Relaxed structures from a DFT study of vanadium (V, which isn't a vacancy) on Al's site in AlP (F-43m)

They can include metastable forms and reference structures, such as a clean host or a free molecule. Learned potentials proposed many of the starting structures, and made any amorphous part.

A periodic cell (Al63P64V, charge +1, atomic moments summing to 1 μB), relaxed in r2SCAN:
128
Lattice="-10.9567 0 10.9567 0 10.9567 10.9567 -10.9567 10.9567 0" pbc="T T T"
Al -2.752 2.754 0.027
Al -5.476 5.477 0.014
Al -8.194 8.196 0.027
Al -5.485 2.745 2.748
Al -0.022 2.742 2.743
Al -8.215 5.475 2.746
Al -2.74 5.484 2.747
Al -10.937 8.21 2.745
Al -5.471 8.211 2.746
Al -2.758 0.026 2.756
Al -8.202 10.933 2.756
P -4.108 4.112 4.11
P -6.849 6.85 4.11
P -9.592 9.589 4.115
P -12.322 12.325 4.115
Al -5.479 0.01 5.479
Al -8.216 2.745 5.475
Al -2.741 2.745 5.481
Al -10.95 5.476 5.478
Al -5.479 5.48 5.478
Al -0.007 5.477 5.479
Al -13.696 8.219 5.483
Al -8.216 8.213 5.483
Al -2.741 8.213 5.474
Al -5.478 10.945 5.479
Al -10.957 10.956 5.494
Al -8.217 13.691 5.48
P -6.85 4.111 6.846
P -4.109 6.85 6.846
P -9.592 6.851 6.848
P -12.329 9.587 6.85
P -6.854 9.587 6.85
P -15.062 12.328 6.848
P -9.586 12.329 6.85
P -12.326 15.064 6.85
Al -8.2 0.026 8.201
Al -10.937 2.741 8.215
Al -5.473 2.746 8.209
Al -13.695 5.478 8.224
Al -8.218 5.484 8.21
Al -2.743 5.475 8.21
Al -16.426 8.216 8.22
Al -10.957 8.221 8.22
Al -5.487 8.211 8.21
Al -0.021 8.21 8.212
Al -2.754 10.933 8.202
Al -13.693 10.959 8.219
Al -8.221 10.956 8.221
Al -10.958 13.693 8.22
Al -5.48 13.693 8.221
Al -8.215 16.428 8.221
P -9.593 4.117 9.586
P -12.328 6.851 9.586
P -6.855 6.85 9.585
P -15.062 9.587 9.585
P -9.589 9.589 9.588
P -4.122 9.588 9.585
P -17.794 12.326 9.588
P -12.326 12.327 9.587
P -6.851 12.329 9.585
P -15.063 15.064 9.584
P -9.585 15.063 9.586
P -12.323 17.797 9.588
Al -8.204 2.755 10.929
Al -5.481 5.477 10.943
Al -2.763 8.196 10.928
Al -10.957 5.493 10.957
Al -13.692 8.221 10.958
Al -8.222 8.221 10.955
Al -16.419 10.956 10.957
Al -10.957 10.958 10.956
Al -5.495 10.956 10.956
Al -13.694 13.693 10.954
Al -8.22 13.693 10.959
Al -10.957 16.418 10.957
V -10.955 21.897 10.959
P -12.322 4.117 12.327
P -15.059 6.851 12.328
P -9.587 6.851 12.327
P -17.793 9.589 12.328
P -12.325 9.589 12.325
P -6.852 9.587 12.328
P -20.542 12.297 12.293
P -15.063 12.329 12.328
P -9.588 12.327 12.326
P -4.121 12.327 12.325
P -17.805 15.064 12.324
P -12.329 15.063 12.327
P -6.851 15.064 12.329
P -15.071 17.803 12.327
P -9.591 17.797 12.325
P -12.341 20.565 12.297
Al -8.219 5.479 13.69
Al -10.957 8.221 13.693
Al -5.488 8.216 13.694
Al -13.693 10.956 13.693
Al -8.221 10.959 13.694
Al -16.432 13.693 13.693
Al -10.956 13.693 13.693
Al -13.699 16.428 13.692
P -12.322 6.851 15.065
P -15.06 9.587 15.063
P -9.585 9.587 15.063
P -17.803 12.326 15.064
P -12.329 12.329 15.063
P -6.852 12.327 15.066
P -20.542 15.058 15.058
P -15.066 15.064 15.067
P -9.589 15.064 15.063
P -17.808 17.801 15.066
P -12.332 17.81 15.058
P -15.068 20.54 15.064
Al -8.218 8.219 16.43
Al -10.957 10.956 16.42
Al -13.697 13.691 16.434
Al -16.435 16.433 16.435
P -12.322 9.589 17.799
P -15.066 12.326 17.807
P -9.592 12.325 17.798
P -17.803 15.063 17.803
P -12.329 15.057 17.813
P -20.539 17.81 17.813
P -15.063 17.8 17.804
P -17.803 20.54 17.806
P -15.066 15.064 20.547
P -17.8 17.803 20.543
P -12.326 12.294 20.581
P -20.531 20.564 20.572

A periodic cell (Al26P27V, charge +2), relaxed in HSE06:
54
Lattice="-8.2175 0 8.2175 0 8.2175 8.2175 -8.2175 8.2175 0" pbc="T T T"
Al -2.753 2.759 0.055
Al -5.448 5.455 0.052
Al -5.476 2.748 2.744
Al -2.743 5.479 2.745
Al -2.769 0.068 2.769
Al -0.052 2.761 2.754
Al -8.17 5.455 2.768
Al -5.464 8.183 2.755
P -4.108 4.114 4.109
P -6.848 6.858 4.118
P -9.577 9.59 4.125
Al -5.447 0.068 5.448
Al -0.05 5.456 5.449
Al -2.741 2.747 5.475
Al -8.167 2.757 5.466
Al -10.944 5.483 5.491
Al -5.473 5.478 5.472
Al -8.213 8.216 5.497
Al -2.752 8.183 5.466
Al -5.484 10.944 5.486
P -9.585 6.853 6.848
P -4.119 6.859 6.846
P -6.849 9.592 6.849
P -6.854 4.13 6.85
P -12.307 9.588 6.857
P -9.581 12.318 6.852
Al -5.462 2.763 8.16
Al -8.217 5.498 8.219
Al -2.769 5.454 8.163
Al -10.937 8.215 8.222
Al -5.496 8.217 8.214
Al -8.217 10.94 8.219
V -8.21 16.373 8.225
P -15.141 9.543 9.504
P -9.583 4.129 9.584
P -12.317 6.86 9.589
P -6.848 6.854 9.586
P -9.586 9.591 9.587
P -4.127 9.59 9.579
P -12.328 12.323 9.594
P -6.853 12.32 9.583
P -9.577 15.107 9.566
Al -5.49 5.484 10.945
Al -8.22 8.216 10.939
Al -10.948 10.945 10.951
P -9.588 6.86 12.317
P -12.325 9.595 12.327
P -6.858 9.589 12.31
P -15.058 12.322 12.325
P -9.593 12.322 12.331
P -12.326 15.056 12.326
P -12.323 12.322 15.06
P -15.081 15.107 15.082
P -9.501 9.527 15.159

A periodic cell (Al26P27V, charge +1, net moment 1 μB), relaxed in HSE06:
54
Lattice="-8.2175 0 8.2175 0 8.2175 8.2175 -8.2175 8.2175 0" pbc="T T T"
Al -2.738 2.743 0.031
Al -5.444 5.458 0.033
Al -0.023 2.745 2.743
Al -5.485 2.75 2.746
Al -2.73 5.477 2.747
Al -5.468 8.21 2.743
Al -2.762 0.041 2.756
Al -8.198 5.47 2.752
P -4.109 4.118 4.109
P -6.849 6.861 4.103
P -9.581 9.59 4.114
Al -5.457 0.041 5.462
Al -8.198 2.741 5.479
Al -2.732 2.75 5.472
Al -10.949 5.481 5.488
Al -5.487 5.478 5.471
Al -0.022 5.469 5.466
Al -8.215 8.217 5.486
Al -2.743 8.21 5.478
Al -5.476 10.948 5.486
P -6.856 4.118 6.848
P -9.588 6.856 6.849
P -4.123 6.855 6.835
P -12.31 9.598 6.845
P -6.848 9.589 6.849
P -9.582 12.33 6.852
Al -5.475 2.747 8.185
Al -8.217 5.491 8.217
Al -2.773 5.46 8.181
Al -10.952 8.219 8.22
Al -5.483 8.218 8.217
Al -8.216 10.95 8.218
V -8.209 16.371 8.225
P -15.089 9.564 9.54
P -9.58 4.119 9.585
P -12.313 6.853 9.598
P -6.848 6.856 9.587
P -9.586 9.591 9.585
P -4.125 9.599 9.59
P -12.334 12.32 9.587
P -6.853 12.332 9.585
P -9.62 15.081 9.569
Al -5.483 5.482 10.948
Al -8.219 8.219 10.95
Al -10.957 10.947 10.951
P -9.585 6.861 12.33
P -12.325 9.591 12.329
P -6.854 9.592 12.322
P -15.056 12.324 12.326
P -9.595 12.322 12.327
P -12.326 15.063 12.327
P -9.556 9.553 15.123
P -12.315 12.319 15.067
P -15.036 15.077 15.08

A periodic cell (Al26P27V, net moment 2 μB), relaxed in HSE06:
54
Lattice="-8.2175 0 8.2175 0 8.2175 8.2175 -8.2175 8.2175 0" pbc="T T T"
Al -2.731 2.734 0.002
Al -2.743 0.009 2.743
Al -5.481 2.743 2.738
Al -8.219 5.469 2.752
P -4.108 4.116 4.108
P -6.849 6.855 4.105
P -9.587 9.594 4.108
Al -5.474 0.009 5.476
Al -8.216 2.735 5.487
Al -2.736 2.743 5.479
Al -5.479 5.485 5.477
Al -8.218 8.219 5.478
P -6.847 4.118 6.846
P -9.588 6.85 6.845
P -4.108 6.854 6.847
P -12.324 9.595 6.847
P -6.848 9.593 6.847
P -9.585 12.334 6.848
Al -5.484 2.738 8.213
Al -13.682 5.471 8.218
Al -8.217 5.48 8.219
Al -2.75 5.471 8.216
Al -10.956 8.218 8.216
Al -5.477 8.22 8.218
Al -8.218 10.958 8.219
V -8.211 16.39 8.223
P -9.589 4.116 9.589
P -12.328 6.856 9.589
P -6.844 6.851 9.589
P -15.065 9.596 9.586
P -9.589 9.591 9.589
P -4.111 9.595 9.589
P -12.333 12.322 9.584
P -6.848 12.336 9.585
P -9.608 15.048 9.606
Al -8.219 2.738 10.951
Al -10.955 5.486 10.957
Al -13.695 8.229 10.959
Al -8.215 8.218 10.957
Al -10.957 10.958 10.959
Al -13.695 13.693 10.958
P -9.589 6.857 12.329
P -12.323 9.59 12.327
P -6.847 9.593 12.326
P -15.068 12.322 12.322
P -9.584 12.321 12.336
P -12.326 15.073 12.327
Al -8.218 5.472 13.684
Al -10.955 8.229 13.701
Al -13.692 10.956 13.694
Al -10.957 13.693 13.696
P -15.045 15.048 15.046
P -9.582 9.591 15.071
P -12.319 12.32 15.069

A periodic cell (Al26P27V, charge -1, net moment 3 μB), relaxed in HSE06:
54
Lattice="-8.2175 0 8.2175 0 8.2175 8.2175 -8.2175 8.2175 0" pbc="T T T"
Al -5.472 8.216 2.747
P -4.107 4.106 4.11
P -6.849 6.846 4.115
P -9.584 9.591 4.102
Al -5.481 5.474 5.486
Al -8.218 8.217 5.478
Al -2.75 8.214 5.466
Al -10.949 10.951 5.484
P -6.844 4.094 6.848
P -12.332 9.593 6.85
P -6.844 9.595 6.848
P -9.588 12.337 6.848
P -9.585 6.841 6.85
P -4.11 6.844 6.853
V -8.24 0.074 8.197
Al -8.216 5.459 8.219
Al -10.959 8.217 8.217
Al -5.473 8.217 8.22
Al -8.215 10.967 8.219
Al -10.938 13.714 8.243
Al -13.7 10.942 8.251
P -9.588 4.093 9.59
P -12.321 6.845 9.587
P -6.846 6.842 9.587
P -15.012 9.59 9.645
P -9.589 9.595 9.589
P -4.101 9.59 9.589
P -12.319 12.33 9.579
P -6.844 12.337 9.59
P -9.586 15.063 9.601
Al -8.234 13.713 10.946
Al -10.948 5.474 10.954
Al -8.215 8.217 10.958
Al -16.403 10.944 10.955
Al -10.963 10.959 10.969
Al -5.482 10.95 10.954
Al -13.69 13.682 10.96
Al -10.945 16.41 10.95
P -9.581 6.846 12.324
P -12.327 9.577 12.325
P -6.847 9.588 12.334
P -15.071 12.331 12.333
P -9.579 12.335 12.321
P -12.327 15.068 12.326
Al -13.684 10.959 13.689
Al -8.241 10.953 13.69
Al -16.41 13.713 13.712
Al -10.96 13.684 13.694
Al -13.703 16.411 13.708
P -9.668 9.628 14.979
P -12.333 12.336 15.075
P -15.056 15.064 15.064
Al -10.961 10.952 16.409
Al -13.709 13.716 16.418

A periodic cell (Al26P27V, charge -2, net moment 4 μB), relaxed in HSE06:
54
Lattice="-8.2175 0 8.2175 0 8.2175 8.2175 -8.2175 8.2175 0" pbc="T T T"
P -4.109 4.116 4.109
P -6.848 6.85 4.101
P -9.586 9.596 4.099
Al -5.482 5.492 5.489
Al -8.216 8.219 5.47
Al -10.953 10.948 5.485
P -6.845 4.112 6.848
P -9.593 6.854 6.846
P -12.346 9.595 6.847
P -6.84 9.594 6.844
P -9.587 12.332 6.846
P -4.093 6.85 6.853
Al -8.217 5.476 8.218
Al -10.972 8.219 8.218
Al -5.461 8.221 8.218
V -0.019 8.221 8.208
Al -8.217 10.963 8.218
Al -10.926 13.71 8.246
Al -13.723 10.947 8.256
P -9.586 4.115 9.591
P -12.341 6.85 9.585
P -6.84 6.854 9.588
P -15.048 9.608 9.613
P -9.594 9.594 9.591
P -4.088 9.596 9.589
P -12.328 12.328 9.577
P -6.845 12.332 9.588
P -9.592 15.028 9.613
Al -10.95 5.492 10.949
Al -13.724 8.243 10.933
Al -16.401 10.945 10.933
Al -8.239 13.703 10.943
Al -10.93 16.4 10.94
Al -8.217 8.22 10.964
Al -5.481 10.947 10.952
Al -10.972 10.959 10.975
Al -13.69 13.679 10.962
P -9.581 6.85 12.332
P -12.325 9.563 12.331
P -6.847 9.593 12.338
P -15.075 12.328 12.32
P -9.581 12.327 12.329
P -12.324 15.075 12.327
Al -10.921 8.238 13.721
Al -13.68 10.962 13.68
Al -8.249 10.955 13.714
Al -16.412 13.709 13.715
Al -10.961 13.676 13.695
Al -13.719 16.395 13.715
P -9.617 9.631 15.025
P -12.324 12.325 15.08
P -15.059 15.029 15.052
Al -10.924 10.952 16.404
Al -13.719 13.709 16.408

A periodic cell (Al26P27V, charge -4), relaxed in HSE06:
54
Lattice="-8.2175 0 8.2175 0 8.2175 8.2175 -8.2175 8.2175 0" pbc="T T T"
Al -5.515 8.226 2.723
P -4.099 4.093 4.119
P -6.839 6.84 4.109
P -9.571 9.572 4.121
Al -10.939 5.46 5.499
Al -5.492 5.47 5.502
Al -8.191 8.199 5.492
Al -10.93 10.924 5.504
P -6.829 4.081 6.848
P -6.821 9.592 6.846
P -9.567 6.841 6.882
P -4.09 6.832 6.856
P -12.33 9.578 6.865
P -9.577 12.321 6.868
Al -8.194 5.432 8.236
Al -10.947 8.205 8.243
Al -5.469 8.203 8.223
Al -8.195 10.948 8.232
Al -13.72 10.92 8.286
Al -10.888 13.717 8.264
P -9.583 4.084 9.609
P -12.336 6.836 9.589
P -6.837 6.847 9.588
P -15.072 9.548 9.592
P -9.581 9.593 9.608
P -4.08 9.576 9.595
P -12.31 12.328 9.581
P -6.838 12.335 9.598
P -9.518 15.085 9.56
Al -10.934 5.471 10.947
Al -16.377 10.912 10.949
Al -8.24 13.714 10.935
Al -10.898 16.37 10.942
Al -8.206 8.205 10.967
Al -5.486 10.925 10.952
Al -10.949 10.956 10.978
Al -13.686 13.675 10.957
P -9.573 6.83 12.333
P -12.326 9.572 12.329
P -6.835 9.578 12.342
P -15.067 12.339 12.313
P -9.577 12.336 12.339
P -12.317 15.072 12.34
Al -10.92 8.2 13.71
Al -8.237 10.93 13.71
Al -13.696 10.964 13.682
Al -16.396 13.7 13.738
Al -13.73 16.371 13.745
P -9.619 9.594 15.025
P -12.331 12.334 15.08
P -15.131 15.084 15.108
V -8.245 8.265 16.413
Al -10.927 10.937 16.406
Al -13.752 13.723 16.402

A periodic cell (Al26P27V, charge -3, net moment 5 μB), relaxed in HSE06:
54
Lattice="-8.2175 0 8.2175 0 8.2175 8.2175 -8.2175 8.2175 0" pbc="T T T"
P -4.109 4.121 4.107
P -6.846 6.848 4.097
P -9.592 9.593 4.104
Al -5.489 5.482 5.494
Al -8.213 8.214 5.47
Al -10.952 10.963 5.487
P -4.099 6.848 6.847
P -9.587 6.855 6.844
P -12.33 9.593 6.842
P -6.848 9.596 6.85
P -9.587 12.346 6.845
P -6.848 4.106 6.856
V -8.215 0.027 8.219
Al -8.218 5.481 8.218
Al -10.969 8.213 8.221
Al -5.465 8.214 8.215
Al -13.714 10.93 8.249
Al -8.217 10.98 8.218
Al -10.946 13.706 8.248
P -9.586 4.106 9.58
P -12.337 6.848 9.588
P -6.85 6.856 9.589
P -15.027 9.61 9.628
P -9.588 9.597 9.585
P -4.106 9.592 9.593
P -12.34 12.329 9.583
P -6.849 12.347 9.589
P -9.599 15.038 9.594
Al -10.945 5.482 10.942
Al -13.705 8.249 10.939
Al -16.409 10.933 10.93
Al -5.483 10.963 10.948
Al -8.252 13.706 10.943
Al -10.934 16.401 10.932
Al -8.221 8.215 10.966
Al -10.972 10.957 10.965
Al -13.693 13.693 10.96
P -9.588 6.848 12.338
P -12.324 9.577 12.328
P -6.842 9.592 12.331
P -15.068 12.321 12.316
P -9.583 12.319 12.338
P -12.326 15.078 12.325
Al -10.943 8.25 13.719
Al -8.244 10.931 13.725
Al -13.677 10.957 13.692
Al -16.4 13.707 13.712
Al -10.96 13.691 13.694
Al -13.717 16.399 13.722
P -9.623 9.611 15.028
P -12.311 12.326 15.072
P -15.052 15.036 15.06
Al -10.935 10.928 16.404
Al -13.705 13.704 16.405

A periodic cell (Al26P27V, charge -4, net moment 4 μB), relaxed in HSE06:
54
Lattice="-8.2175 0 8.2175 0 8.2175 8.2175 -8.2175 8.2175 0" pbc="T T T"
P -4.108 4.124 4.107
P -6.839 6.845 4.093
P -9.589 9.594 4.109
Al -10.953 5.479 5.482
Al -5.492 5.475 5.494
Al -8.204 8.208 5.466
Al -10.954 10.956 5.484
P -4.095 6.844 6.842
P -9.585 6.868 6.848
P -12.327 9.59 6.846
P -6.848 9.6 6.846
P -9.589 12.336 6.843
P -6.852 4.112 6.856
V -8.217 0.043 8.216
Al -8.218 5.485 8.219
Al -10.967 8.207 8.231
Al -5.466 8.21 8.205
Al -13.714 10.934 8.248
Al -8.217 10.971 8.219
Al -10.94 13.695 8.246
P -9.582 4.11 9.581
P -12.341 6.846 9.596
P -6.85 6.869 9.583
P -15.024 9.619 9.63
P -9.588 9.599 9.59
P -4.107 9.591 9.59
P -12.341 12.334 9.59
P -6.844 12.338 9.592
P -9.591 15.031 9.589
Al -10.94 5.477 10.943
Al -13.708 8.251 10.942
Al -16.406 10.935 10.936
Al -8.247 13.698 10.942
Al -10.927 16.399 10.931
Al -5.483 5.482 10.955
Al -8.229 8.206 10.969
Al -10.965 10.955 10.965
Al -5.482 10.955 10.954
P -9.595 6.848 12.343
P -12.324 9.586 12.326
P -6.846 9.591 12.328
P -15.061 12.33 12.312
P -9.588 12.329 12.34
P -12.326 15.077 12.326
Al -10.943 8.251 13.716
Al -8.245 10.935 13.721
Al -13.684 10.952 13.689
Al -16.404 13.697 13.711
Al -13.724 16.398 13.724
P -9.628 9.621 15.023
P -12.313 12.33 15.064
P -15.06 15.029 15.064
Al -10.935 10.933 16.404
Al -13.709 13.696 16.407

A periodic cell (Al26P27V, charge +2), relaxed in DD-RSH-CAM with forces of up to 0.11 eV/Å left:
54
Lattice="-8.2175 0 8.2175 0 8.2175 8.2175 -8.2175 8.2175 0" pbc="T T T"
Al -2.75 2.756 0.057
Al -5.448 5.455 0.056
Al -5.476 2.748 2.744
Al -2.744 5.479 2.745
Al -2.768 0.073 2.768
Al -0.054 2.758 2.752
Al -8.167 5.455 2.768
Al -5.465 8.184 2.754
P -4.108 4.115 4.108
P -6.848 6.859 4.119
P -9.577 9.591 4.127
Al -5.449 0.073 5.45
Al -0.054 5.457 5.449
Al -2.741 2.747 5.475
Al -8.165 2.754 5.469
Al -10.943 5.482 5.492
Al -5.473 5.478 5.472
Al -8.213 8.216 5.497
Al -2.75 8.183 5.468
Al -5.483 10.943 5.486
P -6.854 4.131 6.849
P -9.585 6.853 6.848
P -4.121 6.861 6.845
P -6.849 9.592 6.849
P -12.305 9.59 6.857
P -9.581 12.317 6.851
Al -5.464 2.76 8.157
Al -8.217 5.497 8.219
Al -2.768 5.455 8.159
Al -10.937 8.215 8.222
Al -5.496 8.217 8.214
Al -8.217 10.939 8.219
V -8.21 16.374 8.225
P -15.142 9.54 9.504
P -9.584 4.13 9.584
P -12.315 6.861 9.59
P -6.849 6.854 9.585
P -9.587 9.591 9.587
P -4.129 9.592 9.579
P -12.328 12.322 9.593
P -6.853 12.318 9.583
P -9.574 15.107 9.564
Al -5.491 5.484 10.944
Al -8.221 8.216 10.939
Al -10.948 10.944 10.952
P -9.589 6.861 12.316
P -12.325 9.593 12.327
P -6.858 9.591 12.308
P -15.059 12.322 12.325
P -9.591 12.322 12.331
P -12.326 15.057 12.327
P -12.323 12.321 15.061
P -15.083 15.107 15.084
P -9.501 9.525 15.159

A periodic cell (Al26P27V, charge +2, net moment 2 μB), relaxed in DD-RSH-CAM:
54
Lattice="-8.2175 0 8.2175 0 8.2175 8.2175 -8.2175 8.2175 0" pbc="T T T"
Al -2.739 2.751 0.034
Al -5.436 5.45 0.03
Al -0.026 2.747 2.742
Al -5.479 2.755 2.743
Al -2.763 0.043 2.759
Al -8.203 5.468 2.755
P -4.109 4.114 4.109
P -6.853 6.854 4.101
P -9.588 9.59 4.116
Al -5.455 0.042 5.46
Al -8.195 2.743 5.48
Al -2.737 2.754 5.476
Al -10.948 5.482 5.485
Al -5.48 5.495 5.469
Al -0.018 5.467 5.464
Al -8.222 8.227 5.48
Al -5.482 10.958 5.486
P -6.85 4.122 6.84
P -9.585 6.845 6.848
P -4.118 6.856 6.841
P -12.312 9.591 6.845
P -9.582 12.325 6.849
P -6.854 9.577 6.851
Al -5.473 2.754 8.183
Al -8.216 5.493 8.218
Al -2.779 5.454 8.184
Al -10.95 8.228 8.214
Al -5.485 8.227 8.222
Al -8.217 10.964 8.217
V -8.209 16.365 8.225
P -15.083 9.585 9.545
P -9.585 4.123 9.594
P -6.85 6.845 9.588
P -12.319 6.854 9.593
P -9.581 9.577 9.584
P -4.124 9.592 9.589
P -12.337 12.312 9.59
P -6.853 12.325 9.587
P -9.632 15.053 9.583
Al -10.952 10.958 10.95
Al -10.955 5.494 10.966
Al -5.485 5.483 10.951
Al -13.69 8.224 10.96
Al -8.212 8.229 10.956
P -9.582 6.855 12.331
P -12.324 9.591 12.329
P -6.847 9.591 12.32
P -15.06 12.314 12.322
P -9.592 12.312 12.331
P -12.326 15.053 12.327
Al -10.956 8.223 13.696
P -9.564 9.575 15.117
P -12.312 12.307 15.062
P -15.021 15.048 15.068

A periodic cell (Al26P27V, charge +1, net moment 1 μB), relaxed in DD-RSH-CAM:
54
Lattice="-8.2175 0 8.2175 0 8.2175 8.2175 -8.2175 8.2175 0" pbc="T T T"
Al -2.744 2.745 0.03
Al -5.435 5.452 0.037
Al -0.026 2.748 2.746
Al -5.484 2.75 2.747
Al -2.73 5.477 2.748
Al -2.764 0.047 2.755
Al -8.195 5.466 2.756
P -4.11 4.118 4.109
P -6.847 6.863 4.103
P -9.581 9.59 4.116
Al -5.455 0.046 5.463
Al -8.196 2.743 5.476
Al -2.733 2.75 5.471
Al -10.948 5.481 5.489
Al -5.488 5.477 5.47
Al -0.026 5.465 5.462
Al -8.214 8.217 5.487
Al -2.74 8.215 5.483
Al -5.476 10.947 5.486
P -6.854 4.118 6.848
P -4.124 6.857 6.832
P -12.306 9.599 6.845
P -6.848 9.59 6.85
P -9.587 6.856 6.851
P -9.584 12.329 6.852
Al -5.469 2.75 8.185
Al -8.216 5.488 8.217
Al -2.781 5.456 8.178
Al -10.951 8.218 8.22
Al -5.483 8.217 8.216
Al -8.216 10.95 8.218
V -8.208 16.363 8.225
P -15.088 9.585 9.541
P -9.582 4.119 9.585
P -12.311 6.855 9.601
P -6.849 6.856 9.586
P -9.586 9.591 9.584
P -4.129 9.6 9.589
P -12.333 12.32 9.59
P -6.851 12.331 9.584
P -9.633 15.059 9.579
Al -5.485 5.482 10.947
Al -8.219 8.218 10.949
Al -13.689 8.215 10.956
Al -10.957 10.946 10.952
P -9.588 6.863 12.33
P -12.325 9.59 12.328
P -6.854 9.592 12.32
P -15.055 12.324 12.326
P -9.596 12.322 12.327
P -12.326 15.062 12.327
P -9.558 9.573 15.122
P -12.315 12.319 15.063
P -15.022 15.053 15.07

A periodic cell (Al26P27V, net moment 2 μB), relaxed in DD-RSH-CAM:
54
Lattice="-8.2175 0 8.2175 0 8.2175 8.2175 -8.2175 8.2175 0" pbc="T T T"
Al -2.735 2.737 0.002
Al -2.746 0.009 2.746
Al -5.481 2.743 2.739
Al -8.219 5.466 2.754
P -4.108 4.116 4.108
P -6.849 6.854 4.106
P -9.588 9.595 4.108
Al -5.471 0.009 5.473
Al -8.216 2.738 5.484
Al -2.736 2.743 5.479
Al -5.479 5.484 5.478
Al -8.218 8.219 5.478
P -6.847 4.118 6.846
P -9.588 6.851 6.846
P -4.108 6.854 6.847
P -12.324 9.595 6.847
P -6.848 9.593 6.848
P -9.586 12.334 6.848
Al -5.481 2.741 8.213
Al -13.679 5.468 8.218
Al -8.217 5.48 8.219
Al -2.753 5.468 8.216
Al -10.956 8.218 8.216
Al -5.477 8.219 8.219
Al -8.218 10.958 8.219
V -8.211 16.391 8.223
P -9.589 4.116 9.589
P -12.328 6.856 9.589
P -6.844 6.851 9.589
P -15.054 9.607 9.597
P -9.588 9.591 9.588
P -4.111 9.595 9.589
P -12.332 12.322 9.586
P -6.848 12.335 9.586
P -9.618 15.038 9.617
Al -8.219 2.741 10.954
Al -10.955 5.485 10.957
Al -13.691 8.229 10.962
Al -8.215 8.218 10.957
Al -10.956 10.958 10.959
Al -13.695 13.693 10.958
P -9.589 6.857 12.329
P -12.323 9.592 12.327
P -6.847 9.594 12.326
P -15.066 12.322 12.322
P -9.586 12.321 12.335
P -12.326 15.071 12.327
Al -8.218 5.469 13.681
Al -10.958 8.228 13.697
Al -13.693 10.955 13.695
Al -10.957 13.693 13.697
P -15.034 15.037 15.035
P -9.594 9.602 15.059
P -12.319 12.32 15.067

A periodic cell (Al26P27V, charge -1, net moment 3 μB), relaxed in DD-RSH-CAM:
54
Lattice="-8.2175 0 8.2175 0 8.2175 8.2175 -8.2175 8.2175 0" pbc="T T T"
Al -5.465 8.217 2.753
P -4.107 4.106 4.11
P -6.849 6.845 4.114
P -9.585 9.591 4.102
Al -5.481 5.473 5.486
Al -8.218 8.217 5.477
Al -2.758 8.213 5.459
Al -10.949 10.95 5.484
P -6.843 4.095 6.849
P -12.332 9.593 6.849
P -6.846 9.594 6.848
P -9.588 12.337 6.847
P -9.585 6.843 6.851
P -4.109 6.842 6.854
V -8.246 0.086 8.192
Al -8.216 5.46 8.219
Al -10.96 8.217 8.216
Al -5.473 8.217 8.22
Al -8.216 10.968 8.219
Al -10.942 13.707 8.246
Al -13.694 10.947 8.251
P -9.587 4.094 9.591
P -12.321 6.844 9.587
P -6.847 6.843 9.586
P -9.588 9.594 9.588
P -4.1 9.589 9.591
P -12.32 12.33 9.583
P -6.843 12.336 9.591
P -9.601 15.046 9.616
P -14.993 9.611 9.663
Al -10.948 5.473 10.954
Al -8.215 8.217 10.959
Al -16.402 10.949 10.961
Al -5.481 10.95 10.955
Al -10.962 10.958 10.967
Al -13.691 13.683 10.96
Al -8.236 13.706 10.951
Al -10.948 16.407 10.955
P -9.58 6.844 12.325
P -12.327 9.582 12.325
P -6.845 9.587 12.334
P -15.068 12.332 12.332
P -9.583 12.335 12.322
P -12.327 15.065 12.326
Al -13.686 10.959 13.691
Al -8.238 10.96 13.683
Al -16.407 13.706 13.709
Al -10.959 13.685 13.695
Al -13.698 16.407 13.705
P -9.692 9.655 14.956
P -12.332 12.335 15.071
P -15.04 15.047 15.05
Al -10.968 10.958 16.412
Al -13.704 13.708 16.416

A periodic cell (Al26P27V, charge -2, net moment 4 μB), relaxed in DD-RSH-CAM:
54
Lattice="-8.2175 0 8.2175 0 8.2175 8.2175 -8.2175 8.2175 0" pbc="T T T"
P -4.107 4.112 4.114
P -6.841 6.845 4.111
P -9.589 9.598 4.101
Al -5.471 5.479 5.492
Al -8.225 8.216 5.468
Al -10.944 10.954 5.487
P -6.843 4.104 6.846
P -9.587 6.854 6.844
P -6.845 9.592 6.842
P -9.584 12.344 6.847
P -4.094 6.85 6.859
P -12.33 9.592 6.852
Al -8.225 5.471 8.216
Al -10.956 8.211 8.223
Al -5.463 8.219 8.218
Al -8.226 10.959 8.216
Al -13.702 10.942 8.25
Al -10.937 13.697 8.253
P -9.58 4.107 9.588
P -12.325 6.845 9.601
P -6.843 6.853 9.581
P -15.024 9.602 9.628
P -9.591 9.598 9.588
P -4.093 9.588 9.597
P -12.325 12.321 9.589
P -6.843 12.328 9.588
P -9.598 15.027 9.634
Al -16.41 10.942 10.946
Al -10.936 5.474 10.956
Al -13.699 8.227 10.956
Al -8.228 8.214 10.957
Al -5.473 10.946 10.954
Al -10.955 10.951 10.976
Al -13.688 13.686 10.958
Al -8.232 13.694 10.955
Al -10.939 16.403 10.957
P -9.583 6.852 12.33
P -12.334 9.574 12.326
P -6.844 9.586 12.326
P -15.065 12.328 12.324
P -9.573 12.337 12.32
P -12.329 15.07 12.337
Al -10.957 8.225 13.683
Al -13.679 10.955 13.692
Al -8.237 10.964 13.679
Al -16.414 13.704 13.704
Al -10.95 13.679 13.697
Al -13.706 16.407 13.712
P -9.686 9.688 14.95
P -12.332 12.338 15.083
P -15.042 15.038 15.057
V -8.295 8.277 16.394
Al -10.951 10.962 16.419
Al -13.703 13.703 16.426
